hcp Mg (space group P6_3/mmc, hexagonal) by PET-OMAD, harmonic, on a structure that the potential relaxed and DFT didn't (remark: without LO-TO splitting) => top zone-centre optical mode 251 cm-1 [experimental value: highest zone-centre phonon 7.23 THz, or 241 cm⁻¹ (hcp, 290 K, Γ3+ mode, from force-constant fit to measured phonon data)]
bismuthinite (Bi2S3) by r2SCANh => ε_s 63.5 [experimental value: static permittivity 100 (single crystal)]
PrPt (space group Pnma, orthorhombic) by rVV10 => heat of formation -1.14 eV atom⁻¹ [experimental value: PrPt (Cmcm): formation enthalpy -206.9 kJ/mol, or -1.072 eV/atom (298 K, high temperature calorimetry)]
magnesite (MgCO3) by DFT (r2SCAN) => energy of cohesion 5.76 eV atom⁻¹ [experimental value: cohesive energy 2707.7 kJ/mol (298 K)]
Ba3Bi2TeO9 (space group P-3c1, trigonal), on the r2SCAN structure by QSGW => calculated bandgap energy 4.51 eV
Rb2AgVS4 (space group Fddd), on the r2SCAN+rVV10 structure by HSE06 with spin-orbit coupling => calculated bandgap energy 2.36 eV
Li2In2SiSe6 (space group Cc, monoclinic), on the r2SCAN+rVV10 structure by r2SCAN0 => calculated bandgap energy 3.38 eV [experimental value: band gap 2.54 eV (powder)]
Magnéli phase V5O9 (space group P-1, triclinic) by BEEF-vdW => magnetic moment 0.50 Bohr magnetons per atom
CaBi2 (space group Cmcm, orthorhombic) by RPBE => cell volume per atom 32.7 Å3/atom [experimental value: volume 30.82 Å³/atom (diffraction)]
beta-GaS (space group P63/mmc) by hybrid DFT (HSE06) (remark: of the electrons alone, at long wavelengths) => refractive index n 2.23, Δn 0.512 [experimental value: refractive index 2.715 (at 633 nm)]
Na6Si3OS8 (space group P2_1/c, monoclinic) by hybrid DFT (HSE06) => unit-cell parameter a 6.842 Å, lattice parameter b 14.400 Å, c lattice constant 17.592 Å, interaxial angle β 111.55 deg
Tl4Nb2S11 (space group P-1, triclinic) by HSEsol => calculated minimum direct band gap 1.91 eV